Calculated properties

* Pt5Li (C2/m): MACE-MPA-0 (machine-learned potential) heat of formation -0.25 eV per atom
* TaCs₃Se₂Po₂ (Fmm2, #42): revM06 volume per atom 46.0 Å3/atom
* WIr4Al5 (P4/mmm): DFT-PBEsol single-crystal elastic constant C33 318.5 GPa, single-crystal elastic constant C44 145.2 GPa, Poisson's ratio ν_H in the Hill approximation 0.308, longitudinal acoustic velocity (polycrystalline average) 5.316 km s⁻¹, polycrystalline shear wave velocity 2.802 km s⁻¹, Debye temperature Θ_D from the average sound velocity 390.1 K
* Be₅MgS₂Te₄ (P3m1, #156): DFT-PBEsol lowest ω_opt(Γ) (< 0 if imaginary) 28.00 cm-1
* YCuS2 (P-421m): DFT-PBEsol volume per atom 19.8 Å3/atom; vs observed: YCuS2 (Pnma): volume = 21.06 Å³/atom (diffraction)
* NbPt2 (Immm): DFT-r2SCAN (remark: without LO-TO splitting) highest phonon wavenumber at q = 0 (without LO–TO splitting) 194 cm-1
* Zr₂CaSeO₈ (Cmmm, #65), in the unit cell of CaZr₂TeO₈: DFT-PBEsol (remark: without LO-TO splitting) highest phonon wavenumber at q = 0 (without LO–TO splitting) 710 cm-1
* MoHgSr₂O₆ (I4/m, #87): WC (remark: doubtful: it includes the strain energy of another functional's geometry) heat of formation -2.12 eV per atom
* In5P3S3 (Pmm2): DFT-HSE06 calculated band gap 1.52 eV
* Nb₃HfC₄ (Pm3̄m, #221): DFT-r2SCAN volume per atom 11.5 Å3/atom
* AuPtAg₁₀ (Fmmm, #69): DFT (LDA) (remark: doubtful: it includes the strain energy of another functional's geometry) mixing energy relative to Ag₅Pt and Ag₅Au in the Pmmm structure -2.135 meV atom⁻¹
* IrSbAs (P21/c): DFT-PBEsol calculated band gap 0.72 eV; vs observed: IrSbAs (phase not stated): band gap = 0.4 eV (ceramic, thermal gap, approximate, from data up to 800 K, resistivity vs temperature)
* GaInYSc (P4mm, #99), in the unit cell of LaYInGa: HISS+SOC average DOS within approximately ±0.2 eV of the Fermi level 0.533 states/eV per atom, Fermi-surface average of v_F 5.546 10⁵ m/s
* AuCs₃I₂ (I4/mmm, #139): DFT-r2SCAN volume per atom 56.0 Å3/atom
* MgY2Al (Immm): DFT (LDA) volume per atom 23.5 Å3/atom
* Ba₃P₂O₂Se₆ (P3̄m1, #164), (0001) in-plane biaxial strain of +1.5%, no out-of-plane cell relaxation: DFT-PBEsol lowest ω_opt(Γ) (< 0 if imaginary) -39.60 cm-1
* SnCu (R-3m): DFT (LDA) volume per atom 17.8 Å3/atom; vs observed: SnCu (P63/mmc): volume = 19.33 Å³/atom (diffraction)
* YLuO₃ (P2/m, #10): DFT-PBEsol static k value 20.7
* Hg₃MgSSe₂Te (Cm, #8), -1.2% (100) biaxial strain: DFT-r2SCAN a-axis lattice constant 8.752 Å, b 8.604 Å, unit cell dimension c 7.425 Å, crystallographic density D_x 6.804 g/cm3, average nearest-neighbor distance 2.563 Å, shortest bond length from Te to its first coordination sphere 2.784 Å
* YLaSbC₂ (I4mm, #107): DFT-PBEsol heat of formation 0.32 eV per atom
* Ga₃InP₃As (P3m1, #156): BEEF-vdW heat of formation -0.32 eV per atom
* LuSbI₆ (C2, #5): rVV10 m_e* 0.82 m₀
* Pt₂TiSe₄Te₂ (P3̄m1, #164), +2% strain along [112̄0], no Poisson relaxation: v2-sregTM average DOS within approximately ±0.2 eV of the Fermi level 0.345 states/eV per atom, spin polarisation in the vicinity of the Fermi level 54.52 %, maximum local spin moment 0.238 Bohr magnetons
* CoFe₂Ge (P4/mmm, #123): PET-OMat-S (machine-learned potential) bulk modulus K 151 GPa